## LiTaMoO6 (P31c)
r²SCAN results
heat of formation: -2.52 eV per atom

## BaW3P3 (P63/m)
r²SCAN results
heat of formation: -0.48 eV per atom

## HgMnCl4 (R-3m)
r²SCAN+U+rVV10 results
heat of formation: -1.18 eV per atom

## Fe3PtAl2 (P-3m1)
PBE results
heat of formation: -0.43 eV per atom

## LiPtSn (F-43m)
r²SCAN results
heat of formation: -0.59 eV per atom

## LaNi4In (Cmmm)
r²SCAN results
heat of formation: -0.28 eV per atom

## 2H-molybdenum(IV) telluride (P63/mmc)
r²SCAN results
heat of formation: -0.30 eV per atom
observed: MoTe2 (P21/m): formation enthalpy -84 kJ/mol (powder, 298.15 K, quoted from O'Hare and Hope)

## Ba4AlSi3 (Amm2)
r²SCAN results
heat of formation: -0.47 eV per atom

## Ta3TeSe5 (Cm)
r²SCAN+rVV10 results
heat of formation: -0.83 eV per atom

## KPb3SbTe5 (C2/m)
r²SCAN+rVV10 results
heat of formation: -0.53 eV per atom

## TlAsTe2 (R-3m)
HSE06+D3 results
heat of formation: -0.11 eV per atom

## KSrBi (P4/nmm)
r²SCAN+rVV10 results
heat of formation: -0.83 eV per atom